wurtzite-derived Mg2PN3, (100) surface plane
functional: r²SCAN
remark: on (100), next to Mg and N
barrier to splitting gaseous H2 in r2SCAN: 0 eV
barrier to splitting adsorbed H2 in r2SCAN: 0.13 eV
transition-state energy for splitting H2 in r2SCAN: 0.00 eV
energy of H2's fragments side by side in r2SCAN: -0.46 eV

wurtz-stannite Li2CdSnS4
functional: HSE06+D3
volume: 22 Å³/atom
lab value: volume = 22.48 Å³/atom (296 K, diffraction)

BaSrSiO4 (No. 19)
functional: r²SCAN
density: 5.08 g/cm³
cohesive energy: 6.13 eV/atom

Ni2Pd4AgAu3 (C2/m)
functional: r2SCAN+rVV10
calculated band gap: 0.0 eV

Ba8Sr7Pd(O2)16 (No. 1)
functional: r²SCAN
density: 5.12 g/cm³
cohesive energy: 4.51 eV/atom

Cs2Cu3InTe4 (No. 72)
functional: the study of doping limits (r2SCAN+rVV10, against HSE06's band edges)
p-type doping limit above the valence-band top: -0.38 eV
n-type doping limit below the conduction-band bottom: 1.15 eV

Li2CoNiAl4 (No. 123)
functional: PBEsol
magnetic moment: 0.0 μB/atom

HfTa2ON4 (Cmcm), (001) surface
functional: r²SCAN
surface energy: 1.3 J/m2

IrSiSe3 (No. 148)
functional: HSE06
calculated band gap: 1.6 eV

ZrTi4WO13 (No. 12)
functional: r2SCAN+rVV10
bulk modulus: 130 GPa

palmierite-type Ba3Nb2O8
functional: r²SCAN
hole self-trapping energy: 0.91 eV
depth of the self-trapped hole's level: 2.61 eV

Ti9H2 (R3m), no spin
functional: r²SCAN
formation energy: -0.1 eV/atom

Be5CN2 (No. 186)
functional: r²SCAN
magnetic moment: 0.0 μB/atom

Nb2Ni3Si (No. 166)
functional: the RPA on formation and cohesion (on r2SCAN's orbitals)
formation energy by the RPA: -0.42 eV per atom
cohesive energy by the RPA: 5.61 eV per atom

ordered IrIn0.5Ga0.5 (No. 123)
functional: r²SCAN
magnetic moment: 0.0 μB/atom

CaPt (P213)
functional: r²SCAN
formation energy: -0.8 eV/atom